Within PBE, Ge1 Ta4 Te2 in I4/mmm, No. 139 is found to have an average volume per atom of 21.3 A^3/atom.

Within r²SCAN, Ag1 I1 Sr1 in Pnma, No. 62 is found to have a heat of formation of -0.91 eV atom⁻¹.

Within PBE+U, Cl4 Hg1 V1 in Imma, No. 74 is found to have a calculated minimum direct energy gap of 1.35 eV.

Within evGW0, LiBO2 in Cc is found to have a calculated band gap of 12.10 eV. Measurements on LiBO2 (P21/c) find an optical gap of 7.56 eV (vacuum-UV transmission cutoff).

Within r²SCAN+U+rVV10, Cl5 Fe1 Tl3 in I422, No. 97 is found to have a calculated minimum direct energy gap of 2.86 eV.

Within r²SCAN+rVV10, RbOH in P21/m is found to have a heat of formation of -1.43 eV atom⁻¹. Experiment gives it a formation enthalpy of -101.3 kcal/mol (298 K).

I14 Mn2 W2 Zr1 in C2, No. 5 was studied in r²SCAN+U+rVV10, where its volumetric mass density equals 5.56 g/cm3.

Within HSE06, kermesite (antimony oxysulfide) is found to have a calculated minimum direct energy gap of 1.96 eV.